DFT results

## In$_{2}$Ga$_{2}$S$_{3}$Se [R3m], (0001) biaxial strain, ε$_{∥}$ = +2%, ε$_{⊥}$ = 0
r²SCAN+D3(BJ)+SOC results
energy relative to the unstrained cell: 7.013 meV/atom
mean in-plane stress, positive in tension: 2.180 GPa

## Cu$_{2}$OSe [Cc]
PBEsol results
volume: 14.5 Å³ per atom

## ScZn2 [P-62m]
SCAN+rVV10 results
remark: doubtful: the cell isn't fully relaxed
formation energy: -0.45 eV per atom

## HfRh2Zn [P4/mmm]
PBEsol results
density of states within about 0.2 eV of the Fermi level: 0.147 states/eV per atom
shear modulus (Hill average): 86.48 GPa
Young's modulus (Hill average): 227.2 GPa
elastic constant C11: 289.2 GPa
elastic constant C12: 138.2 GPa
elastic constant C13: 172.7 GPa

## Ta$_{8}$ZrNb [P-1]
r2SCAN results
density of states within about 0.4 eV of the Fermi level: 1.351 states/eV per atom
highest zone-centre vibration of the computed cell: 172.8 cm⁻¹
energy of mixing from Ta4Nb and Ta4Zr in the I4/m structure: 15.01 meV/atom

## Al4B2N4AsP [Cm]
PBEsol results
remark: doubtful
static dielectric constant: 11.6

## CsKScBiSe$_{4}$ [P2/m]
PBEsol results
formation energy: -1.19 eV per atom

## VCo$_{3}$Ga$_{2}$ [P4/mmm]
r2SCAN results
formation energy: -0.14 eV per atom

## B$_{3}$AlP$_{3}$As [Amm2], at 3 GPa
MACE-MPA-0 (machine-learned potential) results
volume: 13.8 Å³ per atom

## full-Heusler FeCo$_{2}$Ga, (001) biaxial strain, ε$_{∥}$ = +2.4%, ε$_{⊥}$ = 0
r2SCAN results
net magnetic moment: 1.33 μB per atom
measured: unstrained FeCo2Ga (Fm-3m): saturation moment per atom 1.3 μB (low temperature compared to Tc, SQUID magnetometry)

## CoSn$_{4}$ [Ccce]
AM05 results
formation energy: -0.12 eV per atom

## HgZnO$_{2}$ [I-42d], at the lattice parameters of CdZnO$_{2}$
HSE06 results
calculated band gap: 0.30 eV

## TlNaCdSnS$_{4}$ [I-4]
MS0 results
formation energy: -0.67 eV per atom

## ThCr2Si2-type SrCo$_{2}$Si$_{2}$ [I4/mmm], -0.5% (001) biaxial strain
MACE-MPA-0 (machine-learned potential) results
lowest optical phonon at the zone centre (negative if imaginary): 143.9 cm⁻¹

## Y$_{2}$InP [R-3m]
LAK results
calculated band gap: 0.00 eV

## LiBeAs [P6$_{3}$/mmc]
PBEsol results
hole mass (harmonic mean over directions): 0.372 m_e
shear modulus (Hill average): 39.03 GPa
Young's modulus (Hill average): 93.41 GPa
elastic constant C11: 192.6 GPa
elastic constant C12: 50.03 GPa

## Rb2BaPtO4 [I-4m2]
r2SCAN results
remark: without LO-TO splitting
highest zone-center phonon frequency: 697 cm⁻¹

## Zn$_{4}$S$_{3}$Se [Pmn2$_{1}$]
HSE06 results
calculated band gap: 3.27 eV

## Ba$_{2}$N (dibarium nitride) [P4/nmm]
LDA results
volume: 40.5 Å³ per atom
measured: Ba2N (R-3m): volume 35.03 Å³/atom (293 K, diffraction)

## NaO2Cl [C2/c]
HSE06 results
remark: without LO-TO splitting
highest zone-center phonon frequency: 891 cm⁻¹

## Ag4Au2TaNbSe4S4 [Pmm2]
r²SCAN+SOC results
volume: 28.0 Å³ per atom

## CdInPSe [R3m]
MVS results
mean electron effective mass: 0.13 electron masses

## BaMnSi [P4/nmm]
rVV10 results
density of states within about 0.2 eV of the Fermi level: 0.784 states/eV per atom
spin polarisation near the Fermi level: -32.35 %
shear modulus (Hill average): 14.83 GPa
Young's modulus (Hill average): 38.13 GPa
elastic constant C11: 69.23 GPa
elastic constant C12: 19.02 GPa

## Li$_{7}$O$_{2}$Cl$_{3}$ [I4/mmm]
r2SCAN results
formation energy: -2.01 eV per atom

## InAlPAs [Pmm2], uniaxially strained by -1.5% along [001]
r2SCAN results
energy relative to the unstrained cell: 1.129 meV/atom
uniaxial stress, positive in tension: -0.977 GPa

## BeInAlSe$_{2}$S$_{2}$ [C2]
r2SCAN results
calculated band gap: 2.23 eV

## CoIrPt$_{8}$ [P4/m]
PBEsol results
volume: 14.6 Å³ per atom

## MgZrIrCo [F-43m]
HSE12 results
bulk modulus: 175 GPa

## CsZnP [P63/mmc]
PBEsol results
volume: 27.4 Å³ per atom

## Y2Sc2Se3S [Pm]
mBEEF results
density of states within about 0.2 eV of the Fermi level: 0.220 states/eV per atom

## LuInB$_{2}$O$_{6}$ [R-3]
r2SCAN results
longitudinal speed of sound in a polycrystal: 6.516 km/s
transverse speed of sound in a polycrystal: 3.429 km/s
elastic Debye temperature: 514.3 K

## wurtz-stannite Ag$_{2}$ZnSiS$_{4}$
HSE06 results
calculated band gap: 2.59 eV
measured: Ag2ZnSiS4 (monoclinic, Pc): band gap 3.28 eV (direct)